Calculated properties

S4SnTa (P2/m, No. 10)
functional: PBE+D3(BJ)
mass density: 5.555 g/cm³
average nearest-neighbour interatomic distance: 2.487 Å
lattice parameter along the a axis: 5.637 Å
cell length b: 3.510 Å
lattice parameter c: 6.465 Å
angle β between the conventional lattice vectors a and c: 90.98 deg

Co3Ge2 (P-6m2)
functional: PBE
remark: doubtful: it includes the strain energy of another functional's geometry
ΔE_f: -0.1 eV/atom

AlInPSb (P3m1, No. 156)
functional: PBEsol
remark: doubtful: it includes the strain energy of another functional's geometry
ΔE_f: -0.1 eV/atom

ZrSnHf2O8 (Cmmm), 1 + 1 superlattice
functional: SevenNet-l3i5 (machine-learned potential)
average volume per atom: 13 Å³ per atom

Cd3S2Se2Te2Zn3 (Pc, No. 7), 2/2 superlattice
functional: PBE
electron effective mass: 0.08 m₀

CdMg2S4Zn (C2/m, No. 12)
functional: PBEsol
average volume per atom: 18 Å³ per atom

SbSn (P6/mmm, No. 191), 3/3 superlattice
functional: r2SCAN
average volume per atom: 28 Å³ per atom
lab value: SbSn (Fm-3m): volume = 28.79 Å³/atom (diffraction)

NiPd (P-3m1, No. 164), 2/2 superlattice
functional: PBE
average volume per atom: 13 Å³ per atom

C4NbSi2Ta (P3m1, No. 156), 1/1 superlattice
functional: PBEsol
mass density: 6.441 g/cm³
average nearest-neighbour interatomic distance: 1.956 Å
lattice parameter along the a axis: 3.204 Å
lattice parameter c: 10.96 Å
average distance d_avg from Ta to the 4 nearest atoms: 2.071 Å
average distance d_avg from Nb to the 4 nearest atoms: 2.072 Å

Al2MnNi3Zn2 (P4/mmm, No. 123), 4/4 superlattice
functional: PBEsol
average volume per atom: 12 Å³ per atom

PdPt (P4/mmm, No. 123), 3/3 superlattice
functional: PET-OMat-S (machine-learned potential)
average volume per atom: 15 Å³ per atom

Bi2Te3, isolated sheet, bilayer, 180° twist, Te above subsurface Te
functional: LDA
calculated lowest direct bandgap: 0.634 eV

SeTeW, isolated sheet, parallel-stacked bilayer, Te on top of Se
functional: r2SCAN
calculated lowest direct bandgap: 0.972 eV

Sn4S2SeTe (Pm)
functional: PET-OMAD-S (machine-learned potential)
ΔE_f: -0.4 eV/atom

MnFeNi (I4mm)
functional: PET-OMat-S (machine-learned potential)
average volume per atom: 11 Å³ per atom

MoS2, sheet, two layers, turned 180°, S over S
functional: rev-vdW-DF2
valence band maximum below the vacuum level: 5.9 eV

Th2Sn3Bi3 (R-3m), 2 + 2 superlattice
functional: r2SCAN
average volume per atom: 29 Å³ per atom

Ge2SnSiO8 (P1), 2 + 2 superlattice
functional: PBEsol
electron effective mass: 0.56 m₀

GaInSeTe, isolated sheet
functional: PBE+D3(BJ)
remark: doubtful
CBM depth below vacuum: 4.5 eV

GaS, isolated sheet
functional: PBE+D3(BJ)
calculated lowest direct bandgap: 2.692 eV

AlAs
functional: RPBE+D3(BJ)
electron effective mass: 0.43 m₀
lab value: electron mass = 0.71 m_e (density-of-states, X minimum)

ordered ZrS0.5Se1.5 (P3m1, No. 156)
functional: SevenNet-l3i5+D3(BJ) (machine-learned potential)
elastic stiffness coefficient c44: 13.63 GPa
ω_max(Γ) of the simulation cell: 337.7 cm⁻¹
Poisson's ratio (Hill): 0.270

BrCaCl (P2_12_12, No. 18), 2/2 superlattice
functional: r2SCAN
average distance d_avg from Br to the 3 nearest atoms: 2.880 Å

MnP-type GePt (Pnma, No. 62)
functional: optB88-vdW
ΔE_f: -0.4 eV/atom
lab value: formation enthalpy = -90.79 kJ/mol, or -0.4705 eV/atom (direct synthesis calorimetry)

Co3Ir (P63/mmc)
functional: PBEsol
remark: doubtful: it includes the strain energy of another functional's geometry
ΔE_f: 0.0 eV/atom

PtSTe (P3m1, No. 156)
functional: PBE+D3(BJ)
mass density: 9.765 g/cm³
average nearest-neighbour interatomic distance: 2.543 Å
lattice parameter along the a axis: 3.838 Å
lattice parameter c: 4.730 Å
average distance d_avg from S to the 3 nearest atoms: 2.498 Å

SnTe2Zn, isolated sheet, parallel-stacked bilayer, Te on top of Zn
functional: HSEsol
remark: doubtful
CBM depth below vacuum: 5.4 eV

InGaPAs (Pmm2), 1 + 1 superlattice
functional: HSE06@PBE
calculated E_g: 1.0 eV

YScAlInN4 (Cm), 1 + 1 superlattice
functional: PBE
electron effective mass: 0.43 m₀

ordered InTe0.5Se0.5, isolated sheet, bilayer, parallel stacking, Se above a hollow site
functional: PBE
remark: doubtful
valence band maximum below the vacuum level: 5.0 eV

Al2As2Sc2TaV (Pm, No. 6), 1/1 superlattice
functional: PET-MAD-S 1.6 (machine-learned potential)
isotropic shear modulus μ (Hill approximation): 59.94 GPa
E_VRH: 153.5 GPa
ω_max(Γ) of the simulation cell: 411.0 cm⁻¹

Co6TaV (Cmmm, No. 65), 1/1 superlattice
functional: PBEsol
ΔE_f: -0.2 eV/atom